compound  space group  system  method  result  experiment
NbCoPb  F-43m  on the lattice of NbIrPb  r2SCAN meta-GGA  calculated minimum vertical band gap 1.339 eV  -
rhombohedral Bi2Se3  -  uniaxial strain ∥ [11-20]: -1.2%  sX-LDA  calculated minimum vertical band gap 0.649 eV  unstrained Bi2Se3 (rhombohedral, R-3m): band gap 0.3 eV (single crystal)
RbLaS2  No. 164  -  HSE06 hybrid DFT  calculated minimum vertical band gap 3.881 eV  -
ScAlN2  No. 160  +1% (0001) biaxial strain  HSE06 hybrid DFT  calculated minimum vertical band gap 4.326 eV  -
PbLaO2Br  No. 107  -  TASK  calculated minimum vertical band gap 4.837 eV  -
Mg2SnSe4  I-42m  -  HSE06 hybrid DFT  calculated minimum vertical band gap 2.743 eV; harmonic average of the effective mass of holes over crystal directions 0.610 m_0; polycrystalline shear modulus in the Voigt-Reuss-Hill approximation 12.47 GPa; Hill-averaged Young's modulus 32.21 GPa; elastic stiffness constant C11 35.30 GPa; elastic stiffness constant C12 16.10 GPa  -
Al4NP2As  Pmm2  -0.5% uniaxial strain along [001]  r²SCAN+D3(BJ)-ATM  calculated minimum vertical band gap 1.256 eV  -
LiAuSi2  No. 187  -  HSE06 hybrid DFT  calculated minimum vertical band gap 0.877 eV  -
InGa3Al2As6  No. 25  cell parameters taken from InGa3Al2P6  HSE06 hybrid DFT  calculated minimum vertical band gap 1.674 eV  -
ZrGeO4  No. 88  +1.5% (001) biaxial strain  DFT-LDA  calculated minimum vertical band gap 3.739 eV  -
CsRbLiRhBr6  No. 156  +3% (11-20) biaxial strain  B3PW91  calculated minimum vertical band gap 3.381 eV  -
CaIn2SnO6  No. 146  -0.75% (10-10) biaxial strain  r2SCAN meta-GGA  calculated minimum vertical band gap 2.536 eV  -
RbKZn2P2  No. 164  -  HSE06 hybrid DFT  calculated minimum vertical band gap 1.498 eV; harmonic average of the effective mass of holes over crystal directions 0.233 m_0  -
Sc2ZnSnO6  No. 146  uniaxial strain ∥ [0001]: -1%  HSE06 hybrid DFT  calculated minimum vertical band gap 4.890 eV  -
Fr2CuAgTiS4  No. 21  +2% strain along the [010] axis, no transverse cell relaxation  HSE06 hybrid DFT  calculated minimum vertical band gap 3.128 eV  -
Ba2LuPO6  No. 225  -  r²SCAN0  calculated minimum vertical band gap 7.506 eV  -
Al4Se3S3  No. 8  +1% strain along the [001] axis, no transverse cell relaxation  evGW0@PBEsol  calculated minimum vertical band gap 2.723 eV  -
MgBi2O6  No. 136  +1% (001) biaxial strain  CAM-B3LYP  calculated minimum vertical band gap 3.985 eV  unstrained MgBi2O6 (trirutile, P42/mnm): band gap 1.66 eV (powder, UV-Vis diffuse reflectance)
CdAlSbTe  R3m  on the lattice of ZnAlSbTe  PBEsol+D3  calculated minimum vertical band gap 1.438 eV  -
MgTlSb  No. 129  -  HSE06 hybrid DFT  calculated minimum vertical band gap 1.265 eV  -
Al6As5Sb  P3m1  -  M06-2X  calculated minimum vertical band gap 3.526 eV  -
Rb2HfCl2I4  No. 12  +1% strain along the [100] axis, no transverse cell relaxation  vdW-DF-cx  calculated minimum vertical band gap 2.257 eV  -
Sr3Al2As4  No. 15  +0.75% (100) biaxial strain  DFT-LDA  calculated minimum vertical band gap 1.102 eV  -
NbIrSi  No. 216  -  DFT-LDA  calculated minimum vertical band gap 0.838 eV  -
Rb2PbGeBr6  R-3  at 3 GPa  HSE06 hybrid DFT  calculated minimum vertical band gap 1.747 eV  -
YScCu2O2Te2  No. 99  -  HSE06 hybrid DFT  calculated minimum vertical band gap 2.041 eV  -
HfSn2Se6  R-3  +2.4% uniaxial strain along [11-20]  HSE06+D3(BJ)  calculated minimum vertical band gap 1.017 eV; strain energy per atom 4.114 meV per atom; σ (uniaxial, tension positive) 2.194 GPa  -
RbMg4SbBi2  No. 123  cell parameters taken from CsMg4SbBi2  r2SCAN meta-GGA  calculated minimum vertical band gap 1.304 eV  -
Mg2ZnN2  I4/mmm  -2% uniaxial strain along [100]  r2SCAN meta-GGA  calculated minimum vertical band gap 0.578 eV  -
Ge2STe  No. 8  -0.5% (001) biaxial strain  HSE06 hybrid DFT  calculated minimum vertical band gap 1.069 eV; strain energy per atom 0.211 meV per atom; average of the two in-plane principal stresses (tension taken as positive) -0.266 GPa  -
pyrite-type ZnO2  -  +2% (001) biaxial strain  HSE06 hybrid DFT  calculated minimum vertical band gap 4.491 eV; strain energy per atom 5.647 meV per atom; average of the two in-plane principal stresses (tension taken as positive) 4.425 GPa  -
In4AlGaN6  No. 6  -  DD-r²SCANH  calculated minimum vertical band gap 1.450 eV  -